Simulation summary

PtSi3As2 (space group P1) by r2SCAN -> electron band mass 0.25 m0
gibbsite (Al(OH)3) by r2SCAN+rVV10 -> elastic constant C46 -1.3 GPa
monoclinic LaPd3Au9 (space group C2/m, #12) by r2SCAN -> La-site V_zz 3.45 ×10²¹ V/m², asymmetry parameter of the electric field gradient at La 0.47, La quadrupolar coupling constant C_Q (absolute value) 17.2 MHz, frequency of the uppermost La NQR line 3.59 MHz
trigonal CaTiIrO6 (space group P-31c, #163) by r2SCAN -> ab-plane effective electron mass 4.4 m0, effective mass of electrons along the crystallographic c axis 9.9 m0
monoclinic Ac2FeRhO6 (space group P21/c, #14) by r2SCAN+U -> magnetic moment per atom 0.00 Bohr magnetons per atom
Ag2Mo2O7 (space group P-1) by HSE06 -> theoretical bandgap 2.77 eV [experiment: band gap = 2.63 eV (diffuse reflectance)]
monoclinic Ac2Hg3O6 (space group C2/m, #12) by r2SCAN -> mean Bader charge on mercury atoms 0.82 e, mean Bader charge on actinium atoms 2.33 e, mean Bader charge on oxygen atoms -1.19 e
trigonal Cs3SrPb2F9 (space group P-3m1, #164) by r2SCAN -> formation energy from the elements -3.02 eV per atom
rhombohedral Na4CeNp3S8 (space group R-3m, #166) by r2SCAN -> ⟨V_Bader⟩(Na) 9.6 Å3, ⟨V_Bader⟩(Ce) 20.2 Å3, ⟨V_Bader⟩(Np) 21.1 Å3, ⟨V_Bader⟩(S) 33.3 Å3
triclinic IO3 (space group P-1, #2) by r2SCAN+rVV10 shifted to the HSE06 gap -> long-wavelength index of refraction 2.18, electronic dielectric constant 4.77, refractive index at 589 nm 2.28, optical anisotropy Δn in the long-wavelength limit 0.322, birefringence (λ = 589 nm) 0.390, V-number 15
tetragonal Hf4AlSi (space group I422, #97) by r2SCAN -> Im ε_inter at ħω = 0.5 eV 65, Im ε_inter at ħω = 0.75 eV 30, Im ε_inter at ħω = 1 eV 28, Im ε_inter at ħω = 1.25 eV 23, Im ε_inter at ħω = 1.5 eV 18, Im ε_inter at ħω = 2 eV 16
CoGe4 (space group P3121) by r2SCAN -> unscreened plasma frequency 1.87 eV, rms electron group velocity at E_F 3.03 ×10⁵ m/s, λ × ρ_0 45.7 ×10⁻¹⁶ Ω m², lowest Drude plasma frequency 1.26 eV, maximum plasma frequency 2.71 eV, ρλ product along the best axis 23.3 ×10⁻¹⁶ Ω m²
monoclinic LiAgV2O4F4 (space group P2/c, #13) by r2SCAN shifted to the HSE06 gap -> index of refraction at 589 nm along a principal axis tilted 37° from a 2.20, b-axis refractive index at 589 nm 2.27, index of refraction at 589 nm for light polarized 38° from the c-axis 2.42
tetragonal Rb4IO5 (space group I4, #79) by r2SCAN -> magnetic moment per atom 0.00 Bohr magnetons per atom
trigonal Nb3Fe8Ga (space group P3m1, #156) by r2SCAN -> density of states at the Fermi level 0.76 per eV per atom
trigonal Pt3Al2 (space group P-3m1, #164) by r2SCAN -> formation energy from the elements -0.92 eV per atom